Simulation summary

vdW-DF-C09 run on α-germanium(II) sulfide finished: hole mass (harmonic mean over directions) = 0.366 m_e; vs observed: hole mass = 2.44 m_e (orthorhombic layered, along c, 77 K, ARPES)
RPBE run on Pb₄Zr₂HfSnO₁₂ (space group I4mm, No. 107) finished: hole mass (harmonic mean over directions) = 0.829 m_e
GGA-PBEsol run on Ba₂Sc₄HfZrO₁₂ (space group Pm, No. 6) (remark: doubtful) finished: hole mass (harmonic mean over directions) = 1.540 m_e
GGA-PBEsol run on Bi2Te2S (space group R3m), sheet, 2 layers finished: hole mass (harmonic mean over directions) = 0.436 m_e
GGA-PBEsol run on Y₃InGa₂N₆ (space group Cm, No. 8) finished: hole mass (harmonic mean over directions) = 0.626 m_e
DFT-LDA run on Mg₃ZnI₈ (space group P3̄m1, No. 164) finished: hole mass (harmonic mean over directions) = 0.514 m_e, shear modulus (Hill average) = 14.76 GPa, Young's modulus (Hill average) = 37.77 GPa, elastic constant C11 = 61.39 GPa, elastic constant C12 = 20.55 GPa, elastic constant C13 = 15.39 GPa
r2SCAN+rVV10 run on NaLiTa2O6 (space group R3) (remark: doubtful) finished: hole mass (harmonic mean over directions) = 2.140 m_e
GGA-PBEsol run on Y₂Sc₂In₂GaN₇ (space group Imm2, No. 44) finished: hole mass (harmonic mean over directions) = 0.478 m_e, highest zone-centre vibration of the computed cell = 619.4 cm⁻¹